First-principles data

According to HSE06 hybrid DFT, AlKGe2P4 in No. 119 has a computed band-gap energy of 0.0 eV.
Experimentally, Al4C3 (R-3m) has a band gap of 2.3 eV (single crystal, optical absorption). At the HSE06 hybrid DFT level, rhombohedral Al4C3 shows a computed band-gap energy of 2.1 eV.
According to r2SCAN meta-GGA, AlRuCoSi in No. 216 has a computed band-gap energy of 0.0 eV.
According to DD-RSH-CAM with spin-orbit coupling, Cd3Cs2S4 in No. 62 has a computed band-gap energy of 3.8 eV.
At the HSE06 hybrid DFT level, ZnCd3Mg2O6 in No. 12 shows a computed band-gap energy of 2.3 eV.
According to HSE06 hybrid DFT, Ti2Pm2O7 in No. 227 (remark: 4f levels left out) has a computed band-gap energy of 4.5 eV.
At the r2SCAN meta-GGA level, NiScY2 in No. 62 shows a computed band-gap energy of 0.0 eV.
At the r²SCAN+rVV10 level, WLaB4 in No. 10 shows a computed band-gap energy of 0.1 eV.
According to r2SCAN meta-GGA, RhNiTa in No. 107 has a computed band-gap energy of 0.0 eV.
According to HSE06 hybrid DFT, MnLi15PO7 in No. 1 has a computed band-gap energy of 2.9 eV.
According to HSE06 hybrid DFT, Ti4Sr3O11 in No. 65 has a computed band-gap energy of 3.0 eV.
According to r2SCAN meta-GGA, V2MnO3 in No. 63 has a computed band-gap energy of 1.4 eV.
Experimentally, InS (Pnnm) has a band gap of 1.9 eV (single crystal, 300 K, optical measurements). According to HSE06 hybrid DFT, InS in R3m has a computed band-gap energy of 1.7 eV.
At the HSE06 hybrid DFT level, Hf7Li8N12 in No. 12 shows a computed band-gap energy of 2.2 eV.
According to HSE06 hybrid DFT, NaCaO2H in No. 63 has a computed band-gap energy of 3.8 eV.
According to HSE06 hybrid DFT, Y2CuPO2 in P63/mmc has a computed band-gap energy of 0.9 eV.
At the r²SCANh level, Mo7Ni5O26 in No. 3 shows a computed band-gap energy of 3.1 eV.
At the r2SCAN meta-GGA level, Be2LiBO4 in No. 31 shows a computed band-gap energy of 8.6 eV.
According to HSE06 hybrid DFT, Al7GeW12O48 in P1 has a computed band-gap energy of 2.9 eV.
According to HSE06 hybrid DFT, Mg10C9N18BrCl in No. 156 has a computed band-gap energy of 3.3 eV.
In the lab, Gd2S3 (phase not stated) shows a band gap of 2.55 eV. At the HSE06 hybrid DFT level, α-Gd2S3 shows a computed band-gap energy of 1.4 eV.
According to HSE06 with spin-orbit coupling, SnBaAs2 in No. 122 has a computed band-gap energy of 0.9 eV.
According to HSE06 hybrid DFT, Hg10CuGdSe4S8 in No. 1 has a computed band-gap energy of 0.4 eV.
At the r²SCANh level, Mg23ON15H in P1 shows a computed band-gap energy of 2.1 eV.
At the HSE06 hybrid DFT level, ZnYPO in No. 166 shows a computed band-gap energy of 2.0 eV.
At the r²SCAN+rVV10 level, MgIn10Se10S6 in R-3m shows a computed band-gap energy of 0.6 eV.
At the HSE06 hybrid DFT level, NbTl2NaO4 in No. 31 shows a computed band-gap energy of 3.6 eV.
According to r²SCAN+rVV10, Zr5Mo11TcSbO48 in Cm has a computed band-gap energy of 1.6 eV.
At the HSE06 hybrid DFT level, LiSrBiMoO6 in P21/m shows a computed band-gap energy of 4.0 eV.
At the HSE06 hybrid DFT level, Y13BaK12SbS25 in No. 1 shows a computed band-gap energy of 2.1 eV.
According to r²SCAN+U, AlTi15O32 in Cm has a computed band-gap energy of 0.6 eV.
At the HSE06 hybrid DFT level, KVF6 in Ia-3 shows a computed band-gap energy of 5.2 eV.